First-principles data

formula, symmetry, measured, theory, remark, highest zone-center phonon [cm⁻¹]
Sr2PtScO6, C2/m, -, r2SCAN, has imaginary modes; without LO-TO splitting, 779
Al6Ge5, R-3c, -, r2SCAN, without LO-TO splitting, 345
Bi2S3, R-3m, -, r2SCAN+rVV10, without LO-TO splitting, 269
ordered InSb0.125As0.875, F-43m, -, r2SCAN+rVV10, without LO-TO splitting, 216
CaP4, P2_1/c, -, r2SCAN, without LO-TO splitting, 485
dittmarite-type NH4NiPO4·H2O, -, -, r2SCAN+U+rVV10, without LO-TO splitting, 3559
K3Sn(HF2)F6, C2/c, -, r2SCAN, has imaginary modes; without LO-TO splitting, 1553
Mg6ZnCoO8, P4/mmm, -, r2SCAN+U, without LO-TO splitting, 625
skutterudite IrP3, -, -, r2SCAN, without LO-TO splitting, 496
AlO(OH), Pmn2_1, "AlO(OH) (boehmite, orthorhombic, Cmc21): highest zone-centre phonon 3290 cm⁻¹ (powder, 300 K, FTIR)", r2SCAN, without LO-TO splitting, 2734
La2O2Se, P-3m1, -, r2SCAN, without LO-TO splitting, 391
WS2, P-6m2, "WS2 (P63/mmc): highest zone-centre phonon 438.3 cm⁻¹ (powder, 300 K, infrared reflectance)", r2SCAN+rVV10, without LO-TO splitting, 442
cubic K2NiFe(CN)6, -, -, r2SCAN, has imaginary modes; without LO-TO splitting, 2207
Bi2O2(C4O4), C2/m, -, r2SCAN+rVV10, without LO-TO splitting, 1812
Cu2Cr3TiS8, R-3m, -, r2SCAN, without LO-TO splitting, 393
Bi2Ge3Te6, R3m, -, r2SCAN+rVV10, without LO-TO splitting, 188
Au(AsF6)F, Imma, -, r2SCAN, has imaginary modes; without LO-TO splitting, 736
Ni(O2)2F2, Pca2_1, -, r2SCAN+rVV10, without LO-TO splitting, 1529
LiSiB6, Cmce, -, r2SCAN, without LO-TO splitting, 991
ZnCo(PO4)(OH), P-1, -, r2SCAN+U, without LO-TO splitting, 3591
Sr2OTe, P4/nmm, -, r2SCAN+rVV10, without LO-TO splitting, 402
Pd2B, Pnnm, -, r2SCAN, without LO-TO splitting, 572
BiMn3(BO3)4, C2, -, r2SCAN+U, without LO-TO splitting, 1314
Ga2NpF6, P-3m1, -, r2SCAN+rVV10, has imaginary modes; without LO-TO splitting, 532